First-principles data

Calculations on Hf6Co15Ni8 (Fm-3m) with DFT (PBE) yield a lattice constant a of 11.41 Å. With r2SCAN+SOC, we obtain for Lu2CuGa8 (P4/mmm) (remark: doubtful: it includes the strain energy of another functional's geometry) a formation energy of -0.38 eV/atom. Calculations on InGaO3 (Cm) (uniaxially strained by +1% along [010]) with DFT (PBEsol) yield a volume of 12.0 Å³/atom. Measurements on unstrained InGaO3 (P63/mmc) find a volume of 11.42 Å³/atom (diffraction). With DFT (r2SCAN), we obtain for HfSnSi2O8 (P2) (biaxially strained by +2% in the (010) plane) a volume of 11.1 Å³/atom. With r2SCAN+rVV10, we obtain for PbHgS2 (Amm2) a density of states within about 0.2 eV of the Fermi level of 0.279 states/eV per atom and a mean Fermi velocity of 3.784 10⁵ m/s. With RPBE, we obtain for GaSb (Pm-3m) a density of states within about 0.2 eV of the Fermi level of 0.584 states/eV per atom and a mean Fermi velocity of 11.51 10⁵ m/s. With B3PW91, we obtain for cubic diamond (C) a calculated band gap of 6.18 eV. Measurements on it find a band gap of 5.5 eV (diamond, 300 K). Calculations on WMoN2 (P3m1) (at 6 GPa) with DFT (PBE) yield a density of states within about 0.2 eV of the Fermi level of 0.329 states/eV per atom. Calculations on Cs4As3Cl3 (Cm) (biaxially strained by +1% in the (001) plane) with PBE+D3 yield a volume of 44.5 Å³/atom. Calculations on Ba2IrO4 (I4/mmm) (uniaxially strained by -1.5% along [100]) with MACE-MPA-0 (machine-learned potential) yield an energy relative to the unstrained cell of 1.136 meV/atom and a uniaxial stress, positive in tension of -1.551 GPa. Calculations on CdMnSe2 (R-3m) (uniaxially strained by +1.5% along [0001]) with WC yield a magnetic moment of 0.00 μB/atom. With DFT (PBEsol), we obtain for W2SSeTe2 (P3m1) a calculated band gap of 0.37 eV. Calculations on Ca8ZnCdO10 (R-3m) with DFT (PBE) yield a calculated band gap of 2.57 eV. Calculations on Mn (Fm-3m) (at 6 GPa) with DFT (PBEsol) yield a volume of 10.2 Å³/atom. As measured, Mn (I-43m) at ambient pressure has a volume of 12.20 Å³/atom (diffraction). Calculations on Mg5Cd2O7 (R-3m) with optB88-vdW yield a calculated band gap of 2.27 eV. Calculations on L12 Pt3Ga (Pm-3m) (uniaxially strained by +0.75% along [111]) with DFT (PBEsol) yield a density of states within about 0.2 eV of the Fermi level of 0.629 states/eV per atom, a mean Fermi velocity of 3.526 10⁵ m/s, an energy relative to the unstrained cell of 0.745 meV/atom and a uniaxial stress, positive in tension of 2.179 GPa. With PET-OMAD-S (machine-learned potential), we obtain for Pb2SnNb3O9 (P-3m1) (biaxially strained by -0.8% in the (0001) plane) an energy relative to the unstrained cell of 0.782 meV/atom and a mean in-plane stress, positive in tension of -1.179 GPa. Calculations on BN (P-6m2) (biaxially strained by +3% in the (0001) plane) with rev-vdW-DF2 yield a calculated band gap of 4.12 eV. When unstrained BN (P-6m2) is measured, the optical gap is 6.04 eV (deep-UV cryogenic micro-photoluminescence of the exciton). Calculations on Be2NiCo (Fm-3m) with DFT (PBEsol) yield a formation energy of -0.44 eV/atom. With DFT (PBE), we obtain for LuSiGeNbO8 (I-4m2) (at 8 GPa) a static dielectric constant of 15.6. With PBE+D3, we obtain for InGaSSe (R3m) (biaxially strained by +1.6% in the (0001) plane) an energy relative to the unstrained cell of 3.886 meV/atom and a mean in-plane stress, positive in tension of 1.505 GPa. With PET-MAD-S 1.6 (machine-learned potential), we obtain for Rh5B4 (P6_3/mmc) (biaxially strained by -1.2% in the (10-10) plane) a volume of 10.7 Å³/atom. Experiment gives unstrained Rh5B4 (P63/mmc) a volume of 10.72 Å³/atom (diffraction). Calculations on WMoCSi (Pmm2) with DFT (PBE) (remark: without LO-TO splitting) yield a highest zone-center phonon of 553 cm-1. Calculations on Li3Co4BiO8 (C2/m) with PBE+U yield a magnetic moment of 0.00 μB/atom.